DFT results

ordered Ga0.25Sc0.75N (P-43m) | PBE | electron effective mass 0.35 m_e
Au (gold) (I4/mmm) | r²SCAN+rVV10 | atomic volume 17.5 Å³ per atom [observed: Au (Fm-3m): volume = 16.88 Å³/atom (293 K, diffraction)]
ordered BaHf0.5Zr0.5O3 (P4/mmm), uniaxially strained by -0.5% along [110] | HSE06@PBE | computed smallest direct gap 5.366 eV
wurtzite LiF (P63mc) | PBE (remark: without LO-TO splitting) | highest Γ-point phonon frequency 525 cm-1 [observed: LiF (Fm-3m): highest zone-centre phonon = 305.2 cm⁻¹]
ordered MoS0.25Se0.25Te1.5 (P3m1) | PBEsol (remark: doubtful: it includes the strain energy of another functional's geometry) | heat of formation -0.32 eV atom⁻¹
CuNiTi2 (P21/m), uniaxially strained by +0.75% along [001] | PBE | electronic density of states near the Fermi level (within about 0.2 eV) 0.664 states/eV per atom
Hf2ZrTiO8 (I-4) | PBE+U | atomic volume 11.3 Å³ per atom
AlAs6Ga3In2 (P3m1), +1% (0001) biaxial strain | CHGNet 0.3.0 (machine-learned potential) | atomic volume 25.8 Å³ per atom
CHfN2Zr2 (Imm2), shear strain of +5.4% between the [010] and [100] directions | PBEsol | electronic density of states near the Fermi level (within about 0.2 eV) 0.280 states/eV per atom | total energy per atom referenced to zero strain 17.62 meV/atom | shear stress 8.614 GPa
anatase titania, +1% (001) biaxial strain | Buckingham (force field) (remark: without LO-TO splitting) | highest Γ-point phonon frequency 786 cm-1 [observed: unstrained TiO2 (anatase, I41/amd): highest zone-centre phonon = 639 cm⁻¹ (powder, Raman)]
GeMgO6Sn4 (P4mm), P = 3 GPa | rev-vdW-DF2 | atomic volume 15.5 Å³ per atom
CdTe (cadmium telluride) (Fm-3m), in the MnTe lattice | PBE | electronic density of states near the Fermi level (within about 0.2 eV) 0.391 states/eV per atom | average band velocity magnitude at EF 6.598 10⁵ m/s
InN6Sc4Y (Amm2), -1.2% (001) biaxial strain | vdW-DF-cx | computed band-gap energy 1.01 eV
ordered InGa0.5Al0.5O3 (P-6m2), +2.4% (0001) biaxial strain | PBEsol | lowest Γ-point phonon frequency excluding acoustic modes (imaginary reported as negative) 88.24 cm-1 | average ε∞ 4.336 | isotropically averaged refractive index n(λ → ∞) 2.082
Ag5CuSn2 (Pmm2), -3% (100) biaxial strain | PBE (remark: doubtful) | electronic density of states near the Fermi level (within about 0.2 eV) 0.240 states/eV per atom
Sb2Se3 (antimony triselenide), 2D slab | PBE0@PBE | electron affinity 3.85 eV